- CaMgRh2Ge2 (P-3m1): GGA-PBEsol resistivity ρ at 300 K 20 μΩ cm
- Sr₄N₂BrI (R-3m): HSE heat of formation -1.3 eV per atom
- WSi₂ (tungsten disilicide) (Fddd): r²SCAN mean atomic volume 13 Å³ per atom [lab value: WSi2 (I4/mmm): volume 13.48 Å³/atom (diffraction)]
- ordered MgTe₀.₂₅Se₀.₇₅ (Pm-3m), +2% biaxial strain in the (111) plane: GGA-PBEsol mean atomic volume 22 Å³ per atom
- NbAu₅ (Cmmm), -2.4% uniaxial strain along [001], other dimensions held: r²SCAN mean density of states in a window of roughly ±0.2 eV centred on EF 0.760 states/eV per atom, E_strain 6.447 meV/atom, longitudinal stress in uniaxial tension (+) or compression (−) -5.141 GPa
- Ta₂NbC₂Si (I4mm): PET-MAD-S 1.6 (machine-learned potential) mean atomic volume 14 Å³ per atom
- BaWSe₄ (I4₁/amd), +1% biaxial strain in the (001) plane: r²SCAN (remark: without LO-TO splitting) maximum zone-center phonon frequency (no LO-TO splitting) 320 cm⁻¹
- SrScPt₂Zn (F222): r2SCAN+SOC mean atomic volume 21 Å³ per atom
- HfPtNiCu (F-43m): SOGGA heat of formation -0.5 eV per atom
- Sr2TiSnO6 (C2/m): r2SCAN+D3(BJ)-ATM (remark: without LO-TO splitting) maximum zone-center phonon frequency (no LO-TO splitting) 812 cm⁻¹
- Zr2AgGa (Pmm2): GGA-PBEsol mean density of states in a window of roughly ±0.2 eV centred on EF 0.709 states/eV per atom, avg. Fermi velocity vF 2.906 10⁵ m/s, directionally averaged bare plasma frequency 3.364 eV, directionally averaged resistivity–mean free path product 16.34 10⁻¹⁶ Ω m²
- Ca2AgAlS4 (I-42m): GW (G0W0@r2SCAN) calculated band gap 3.5 eV
- Ca₃Ag₂Ge (P4/mmm): rMS-RPBEl mean density of states in a window of roughly ±0.2 eV centred on EF 0.491 states/eV per atom
- ScTi₇ (P-6m2): GGA-PBEsol heat of formation 0.0 eV per atom
- NbMo₂In₉ (Fmmm): r²SCAN net magnetic moment μ 0.2 μB per atom
- CsScGeBr3Cl3 (P1): r²SCAN min. optical phonon freq. at Γ (imag. as negative) 21.30 cm⁻¹, ε∞ (isotropic average) 3.179, directionally averaged long-wavelength refractive index 1.783